Calculated properties

We ran r²SCAN on GdGe2Mn2 (I4/mmm) and found that its N(E_F) is 0.51 per eV per atom.
When PZT 25/75 (I4mm) is calculated with r²SCAN, the modulus of rigidity is 43.4 GPa, the Young's modulus (Y) is 110 GPa, the Poisson's ratio (μ) is 0.27, the density ρ is 7.77 g cm⁻³, the bulk modulus B is 50.6 GPa and the A_U is 5.2.
When Au5In2Ge2 (C2/m) is calculated with r²SCAN, the plasma frequency is 5.44 eV, the RMS Fermi velocity is 8.36 ×10⁵ m/s, the bulk resistivity × electron mean free path is 14.9 ×10⁻¹⁶ Ω m², the smallest principal plasma frequency is 4.76 eV, the largest principal plasma frequency is 6.12 eV and the product of bulk resistivity and mean free path (ρ_0λ) along the optimal axis is 11.9 ×10⁻¹⁶ Ω m².
When PdPtBi4 (P4/mmm) is calculated with r2SCAN+rVV10, the reflectance at 450 nm is 63 %, the reflectance at 550 nm is 55 %, the reflectance at 633 nm is 54 % and the reflectance at 650 nm is 55 %.
We ran r²SCAN on AgBa2Ga2 (C2/m) and found that its resistivity–mean free path product along the worst axis is 74.0 ×10⁻¹⁶ Ω m².
When Fe7Mn (I4/mmm) is calculated with r²SCAN, the average Bader volume of Mn is 11.8 Å^3 and the average Bader volume of Fe is 12.2 Å^3.
We ran r2SCAN + SOC on Y2MnInC (P4/mmm) and found that its magnetocrystalline anisotropy constant is -0.11 MJ/m³ and its MAE is -0.067 meV per magnetic atom.
When Tl4PbSe3 (P4/ncc) is calculated with HSE06, the computed band-gap energy is 0.37 eV. As measured, Tl4PbSe3 (P4/ncc) has a band gap of 0.34 eV (tetragonal, single crystal, ellipsometry / UV-vis diffuse reflectance).
We ran r²SCAN on Ge3Pt4SbSr2 (P-4m2) and found that its enthalpy of formation is -0.83 eV atom⁻¹.
We ran r2SCAN+rVV10 shifted to the HSE06 gap on C9H16O5S (P21) and found that its n_∞ is 1.63, its ε_∞ is 2.65, its index of refraction n for 589 nm light is 1.64, its static electronic birefringence is 0.037, its optical anisotropy Δn (589 nm) is 0.039 and its V-number is 62.
When MgTiCu2 (P4/mmm) is calculated with r²SCAN, the plasma frequency is 4.08 eV, the RMS Fermi velocity is 4.24 ×10⁵ m/s, the bulk resistivity × electron mean free path is 13.9 ×10⁻¹⁶ Ω m², the smallest principal plasma frequency is 3.92 eV, the largest principal plasma frequency is 4.15 eV and the product of bulk resistivity and mean free path (ρ_0λ) along the optimal axis is 12.7 ×10⁻¹⁶ Ω m².
We ran r²SCAN on GeRh4Sb3 (Pm) (remark: metallic, and in good metals electrons carry most of the heat) and found that its ratio of bulk to shear moduli (K/G) is 2.31, its longitudinal speed of sound is 4.92 km/s, its transverse elastic wave velocity v_t is 2.58 km/s, its average sound velocity is 2.88 km/s, its Debye temperature T_D is 329 K and its minimum lattice thermal conductivity κ_min is 0.82 W/m-K.
We ran r²SCAN on Bi2Ge2MgPt7 (I4/mmm) and found that its absorption cross section per unit volume of a small sphere in water from 400 to 700 nm is 14 μm²/μm³ and its absorption cross section per unit volume of a small sphere in water from 700 to 1350 nm is 4.1 μm²/μm³.
We ran r²SCAN on Pd2SiTm (Pnma) and found that its mean imaginary dielectric constant ε₂ due to interband transitions at wavelengths of 800 to 2500 nm is 31.
We ran r2SCAN+rVV10 on CrIn2Te4 (P-3m1) and found that its modulus of the chromium nuclear quadrupole coupling e²Qq/h is 1.02 MHz and its highest nuclear quadrupole resonance frequency of chromium is 0.511 MHz.
When Pd2SbTe2 (P63/mmc) is calculated with r2SCAN+rVV10, the interband part of Im ε(ω) at a photon energy of 3 eV is 9.6 and the interband part of Im ε(ω) at a photon energy of 5 eV is 4.5.